Within PBEsol, La2LuO6Sc (R3, rhombohedral) is found to have an atomic volume of 15.9 Å3/atom.

Mg6O12SeTe (R-3, rhombohedral) was studied in r2SCAN+rVV10, where its atomic volume equals 10.6 Å3/atom.

BiGeSbTe4 (P21/m, monoclinic) was studied in rev-vdW-DF2, where its atomic volume equals 31.9 Å3/atom.

Within PET-OMat-S (machine-learned potential), CaY2Te4 (P2/m) is found to have an atomic volume of 35.0 Å3/atom.

CsI3 (Pnma, orthorhombic) was studied in optB88-vdW, where its atomic volume equals 48.0 Å3/atom. In experiments on it, the volume is 47.45 Å³/atom (diffraction).

Within r2SCAN, CLi (Immm, orthorhombic) is found to have an atomic volume of 11.6 Å3/atom. As measured, it has a volume of 11.99 Å³/atom (diffraction).

Se3Y2 (R-3m, rhombohedral) was studied in PBE+D3(BJ), where its atomic volume equals 27.4 Å3/atom.

Within LDA, AgTi2 (I4/mmm, tetragonal) is found to have an atomic volume of 16.0 Å3/atom.

SnGe (P3m1) was studied in PBEsol, where its atomic volume equals 28.8 Å3/atom.

Within PW91, Ag4LaLi3 (Im-3m, cubic) is found to have an atomic volume of 20.5 Å3/atom.

Ga2In2K (I4/mmm, tetragonal) was studied in PBEsol, where its atomic volume equals 24.7 Å3/atom.

HfS16Ta3Zr4 (P3m1, trigonal) was studied in PBE+D3(BJ), where its atomic volume equals 20.4 Å3/atom.

Within PBE+D3(BJ), Hf2SSe3 (Cm, monoclinic) is found to have an atomic volume of 23.6 Å3/atom.

CSi3 (Fmm2, orthorhombic) was studied in PET-OMat-S (machine-learned potential), where its atomic volume equals 15.7 Å3/atom.

Within PBE, WC-type NW is found to have an atomic volume of 10.2 Å3/atom. In experiments on NW (P-6m2), the volume is 10.23 Å³/atom (diffraction).

Within PBE, CrFeB8 (P2/m) is found to have an atomic volume of 7.3 Å3/atom.

alpha-MoO3 was studied in rev-vdW-DF2, where its atomic volume equals 12.8 Å3/atom. In experiments on it, the volume is 12.69 Å³/atom (diffraction).

YP (Fm-3m) was studied in PBEsol, where its atomic volume equals 22.0 Å3/atom. Measurements on YP (Fm-3m) find a volume of 22.57 Å³/atom (diffraction).

TaGe2 (P6222) was studied in PBE, where its atomic volume equals 16.4 Å3/atom. As measured, it has a volume of 15.79 Å³/atom (diffraction).

Within PET-OMat-S (machine-learned potential), RbCdBr3 (Pm-3m) is found to have an atomic volume of 34.8 Å3/atom.

A15 GeNb3 was studied in MACE-MPA-0 (machine-learned potential), where its atomic volume equals 17.1 Å3/atom. When it is measured, the volume is 17.25 Å³/atom (diffraction).

Ge2N4Si (P21/m, monoclinic) was studied in r2SCAN, where its atomic volume equals 11.7 Å3/atom.

Cd3Hg2SeTe4 (I-4m2, tetragonal) was studied in Stillinger-Weber (force field), where its atomic volume equals 32.5 Å3/atom.

Within LAK, antiperovskite Ca3PbO (Pm-3m) is found to have an atomic volume of 23.4 Å3/atom. As measured, Ca3PbO (Pm-3m) has a volume of 22.77 Å³/atom (diffraction).

Al2AsP (P-4m2, tetragonal) was studied in rev-vdW-DF2, where its atomic volume equals 22.1 Å3/atom.

TaNb5W6 (Cm) was studied in PBE, where its atomic volume equals 17.0 Å3/atom.

Within MACE-MPA-0+D3(BJ) (machine-learned potential), NbO4Y (I-4m2, tetragonal) is found to have an atomic volume of 15.1 Å3/atom. In the lab, NbO4Y (C2/c) shows a volume of 12.22 Å³/atom (diffraction).

SbScSe2Te (R3m, rhombohedral) was studied in optB88-vdW, where its atomic volume equals 28.4 Å3/atom.

Within PET-MAD-S 1.6 (machine-learned potential), Al2AsIn6P6Sb (Cm, monoclinic) is found to have an atomic volume of 25.6 Å3/atom.

Within PBE, F6KNaZn2 (Fm-3m, cubic) is found to have an atomic volume of 13.7 Å3/atom.

Within vdW-DF-C09, Al3P4Y (Cm, monoclinic) is found to have an atomic volume of 23.1 Å3/atom.

Within PBE, Cd2STe (P-4m2, tetragonal) is found to have an atomic volume of 30.9 Å3/atom.